compound; space group; system; functional; remark; calculated energy band gap [eV]; measured
monoclinic AuLiRb₂Se₂; C2/m, monoclinic; -; GW (G₀W₀@HSE06); -; 3.74; -
Mg4SSe3; Pm-3m; -0.8% uniaxial strain along [110]; DSH; -; 3.06; -
ZrTi3N2S2; P3m1; -; DFT (PBEsol); -; 0.00; -
monoclinic AlGaO₃; Cm, monoclinic; -; DFT-LDA; -; 3.11; AlGaO3 (alloy, R-3c): band gap = 6.45 eV (film, XPS energy-loss onset)
orthorhombic ordered Hf₀.₅Zr₀.₅O₂; Cmmm, orthorhombic; +0.5% biaxial strain in the (100) plane; PBE0; -; 6.01; -
K2LiAlH6; Fm-3m; at 4.5 GPa; rev-vdW-DF2; -; 2.95; -
RbTlO2; R-3m; -; HSE06@PBE; -; 2.04; -
KGeP; P63mc; -; MS2; -; 1.20; -
IrIn6; P4/mmm; -3% biaxial strain in the (110) plane; r2SCAN meta-GGA; -; 0.00; -
orthorhombic Al₃As₂BSb₂; Amm2, orthorhombic; -; LDA+SOC; -; 0.00; -
AgPbBr2Cl; Pm; -; HSEsol; -; 3.70; -
orthorhombic F₅Na₂OP; Imm2, orthorhombic; -; r²SCANh; -; 6.43; -
tetragonal Ba₂In₂O₅; I4̄2m, tetragonal; -; evGW0@r²SCAN; -; 3.05; Ba2In2O5 (Ima2): optical gap = 2.94 eV (at an unstated temperature, by diffuse reflectance spectroscopy, on a polycrystal)
hexagonal GeIrTi; P6̄m2, hexagonal; -; HISS+SOC; -; 0.00; GeIrTi (Pnma): band gap = 0 eV (a metal, no gap)
orthorhombic F₄Pd; Fdd2, orthorhombic; -; HSE03; doubtful; 2.79; -
trigonal Cd₃Se₂Te₄Zn₃; P3m1, trigonal; -; DD-RSH-CAM; -; 1.16; -